First-principles data

HSE06 hybrid DFT predicts that tetragonal BaCaMnO4 (I4mm) (+1.5% uniaxial strain along [001], other dimensions held) has a net magnetic moment of 0.0 μB per atom.

DFT (PBEsol) gives tetragonal TaMoCo4Al2 (P4/mmm) a net magnetic moment of 0.6 μB per atom.

LMBJ predicts that triclinic CuAs2O6 (P-1) has a net magnetic moment of 0.1 μB per atom.

DFT-LDA predicts that tetragonal Hf2CoIr2NiAl2 (P-4m2) has a net magnetic moment of 0.1 μB per atom.

HSE06 hybrid DFT predicts that Zr2OsCo (R-3m) (-1.5% biaxial strain in the (110) plane) (remark: not the ground state) has a net magnetic moment of 0.0 μB per atom.

SCAN+rVV10 predicts that Ba5V5O14 (P-3m1) has a net magnetic moment of 0.3 μB per atom.

r2SCAN meta-GGA predicts that orthorhombic Fe5Ru4Si3 (Imm2) has a net magnetic moment of 1.2 μB per atom.

HSE06 hybrid DFT gives tetragonal GdNiO2 (P4/mmm) (at 8 GPa) a net magnetic moment of 2.0 μB per atom.

r2SCAN meta-GGA gives trigonal Pb3MnBi2O9 (P-3m1) (on the lattice of Ba3MnBi2O9) a net magnetic moment of 0.2 μB per atom.

HSE06 hybrid DFT predicts that trigonal W2MoVTe8 (P3m1) (+1.5% biaxial strain in the (0001) plane) has a net magnetic moment of 0.1 μB per atom.

vdW-DF-cx predicts that monoclinic VSnTaS6 (Cm) has a net magnetic moment of 0.2 μB per atom.

LDA+U gives rhombohedral CoB2PbO6 (R-3) a net magnetic moment of 0.3 μB per atom.

AM05 predicts that tetragonal FePd2Au (P4/mmm) (spins up-up-down) has a net magnetic moment of 0.3 μB per atom.

LDA (VWN) gives tetragonal USiS (P4/nmm) (+2.4% biaxial strain in the (001) plane, other dimensions held) a net magnetic moment of 0.6 μB per atom.

r2SCAN meta-GGA predicts that orthorhombic Fe2Rh5Si (Pbam) has a net magnetic moment of 1.2 μB per atom.

AM05 gives cubic MnRhCoGe (F-43m) (-1% uniaxial strain along [111]) a net magnetic moment of 1.2 μB per atom. Measurements on MnRhCoGe (LiMgPdSn-type (Y-type) cubic Heusler, F-43m) find a saturation moment per atom of 1.225 μB (5 K, vibrating sample magnetometry up to 50 kOe).

r2SCAN meta-GGA gives monoclinic SrMoF6 (C2/m) a net magnetic moment of 0.2 μB per atom.

DFT-LDA predicts that UPt2In (Fm-3m) (remark: not the ground state) has a net magnetic moment of 0.3 μB per atom.

DFT-LDA predicts that rhombohedral MnInAsSe (R3m) (remark: not the ground state) has a net magnetic moment of 1.2 μB per atom.

PBEsol+U gives SrFeBi2O6 (R3) a net magnetic moment of 0.4 μB per atom.

DFT (PBEsol) gives hexagonal Mg6MnAs2 (P-62m) a net magnetic moment of 0.4 μB per atom.

r2SCAN meta-GGA predicts that tetragonal CoPt4Fe3 (I4/mmm) (remark: not the ground state) has a net magnetic moment of 1.4 μB per atom.

DFT-LDA predicts that tetragonal UAsSe (P4/nmm) has a net magnetic moment of 0.7 μB per atom. Experiment gives it a saturation moment per atom of 0.43 μB (4.2 K, spontaneous moment from easy-axis magnetisation).

AM05+U gives MnAs2O6 (P-31m) (spins up-up-down) a net magnetic moment of 0.2 μB per atom.

HISS predicts that tetragonal NpPt2Ge2 (I4/mmm) (remark: not the ground state; doubtful: it relaxed to a cell whose proportions differ from the given one's by over 8%) has a net magnetic moment of 0.9 μB per atom.

HSE06+D3(BJ) predicts that monoclinic VPtS2Se2 (Pm) (on the lattice of TaPtS2Se2) has a net magnetic moment of 0.2 μB per atom.

DFT (PBEsol) gives tetragonal Fe4Pd4Pt5 (I4/m) a net magnetic moment of 1.2 μB per atom.

TM predicts that tetragonal CoNi2Ga (P4/mmm) (-3% biaxial strain in the (001) plane) has a net magnetic moment of 0.5 μB per atom.

DFT-LDA predicts that trigonal Ni2Cu (P-3m1) has a net magnetic moment of 0.3 μB per atom.

DFT (PBEsol) gives FeIrPt6 (I4/mmm) (+2% biaxial strain in the (001) plane) a net magnetic moment of 0.5 μB per atom.

DFT (PBEsol) gives monoclinic Ca2MnS3 (C2/m) (at 6 GPa) a net magnetic moment of 0.0 μB per atom.

r2SCAN meta-GGA gives cubic Tl4MoS4 (P-43m) (remark: doubtful) a net magnetic moment of 0.2 μB per atom.